[DFT (PBE)] CoAl (P213), -0.5% uniaxial strain along [001]: density of states within about 0.2 eV of the Fermi level = 0.786 states/eV per atom, energy relative to the unstrained cell = 0.200 meV/atom, uniaxial stress, positive in tension = -1.254 GPa
[DFT (PBE)] tetragonal RhCuAl2 (P4mm), (001) biaxial strain, ε = -2%: density of states within about 0.2 eV of the Fermi level = 0.406 states/eV per atom, mean Fermi velocity = 4.923 10⁵ m/s, energy relative to the unstrained cell = 7.724 meV/atom
[HSEsol] rutile HfO2 (P42/mnm), +3.6% uniaxial strain along [100], other dimensions held: computed smallest direct gap = 5.384 eV [lab value: unstrained HfO2 (monoclinic, P21/c): smallest direct gap = 5.61 eV (powder, 300 K, diffuse reflectance)]
[DFT (PBE)] SnSiGe2O8 (P-1), +0.5% biaxial strain in the (001) plane: mean electron mass = 0.23 electron masses
[DFT (PBE)] orthorhombic KScHf2O6 (Amm2): density = 6.370 g/cm³, mean distance to the nearest neighbour = 2.095 Å, lattice constant a = 8.200 Å, lattice constant b = 5.704 Å, lattice constant c = 5.986 Å, mean distance from the Hf site to its 4 nearest neighbours = 2.040 Å
[DFT (PBE)] trigonal TiCo6Ge3Si3 (P3m1), (0001) biaxial strain, ε = -1%: volume = 12 Å³ per atom
[GFN1-xTB (tight binding)] orthorhombic ordered W0.25Mo0.75S2 (Imm2), under biaxial strain of +1.6% in the (010) plane, other dimensions fixed (remark: doubtful: it relaxed to a cell whose proportions differ from the given one's by over 8%): mean electron mass = 0.79 electron masses
[rVV10] trigonal Ge2V2Te5 (P-3m1): lattice constant a = 4.124 Å, lattice constant c = 16.61 Å, density = 6.008 g/cm³, mean distance to the nearest neighbour = 2.867 Å, shortest distance from Ge to its first shell of neighbours = 2.986 Å, longest distance from Ge to its first shell of neighbours = 3.022 Å
[PET-OMat-S (machine-learned potential)] CsLaSn2S6 (P4/mmm): bulk modulus = 54 GPa
[DFT-LDA] Ag5NiSn2 (Pmm2), +2% uniaxial strain along [100]: volume = 17 Å³ per atom
[PBE+U] orthorhombic CaVOF4 (Fdd2): volume = 15 Å³ per atom
[DFT (PBE)] Cs3CoBr5 (I4/mcm), -1% biaxial strain in the (001) plane: largest spin moment on one atom = 2.373 μB, energy relative to the unstrained cell = 0.277 meV/atom, mean in-plane stress, positive in tension = -0.135 GPa
[mBJ] 6H-carborundum, under biaxial strain of +1.6% in the (0001) plane, other dimensions fixed: mean electron mass = 0.52 electron masses [lab value: unstrained SiC (6H, P63mc): electron mass = 0.69 m_e]
[DFT (PBEsol)] monoclinic CoPtPd2Si4 (Pm), uniaxial [010] strain of +2%, laterally clamped: mean distance to the nearest neighbour = 2.364 Å, shortest distance from Si to its first shell of neighbours = 2.321 Å, longest distance from Si to its first shell of neighbours = 2.677 Å
[DFT (PBE)] orthorhombic AlIn3Sb2Bi2 (Fmm2), uniaxial strain ε = -1% along [010]: computed band gap = 0.0 eV
[GLLB-SC] hexagonal ordered GaSe0.5S0.5 (P-6m2), (0001) biaxial strain, ε = -1.2%: computed band gap = 2.5 eV
[DFT (PBE)] monoclinic WTiO4 (P21/c), uniaxial strain ε = +1% along [100]: volume = 11 Å³ per atom
[EAM (force field)] hexagonal TaWCo6 (P-6m2): volume = 12 Å³ per atom
[DFT (PBEsol)] TaNbN2 (Imm2): volume = 11 Å³ per atom
[GFN1-xTB (tight binding)] HgAg6Cl8 (Fm-3m): mean electron mass = 0.70 electron masses
[DFT (PBE)] HfSnSe4, freestanding sheet, strained +1% along both in-plane axes: work function = 5.9 eV
[PET-MAD-S 1.6 (machine-learned potential)] W2CoPt (Pmm2), at 4 GPa: volume = 14 Å³ per atom
[DFT (PBE)] monoclinic Ti2ZrWSi4 (Pm): density of states within about 0.2 eV of the Fermi level = 0.542 states/eV per atom
[r2SCAN meta-GGA] NiPdGe2 (Pmn21), -4.5% biaxial strain in the (001) plane: volume = 14 Å³ per atom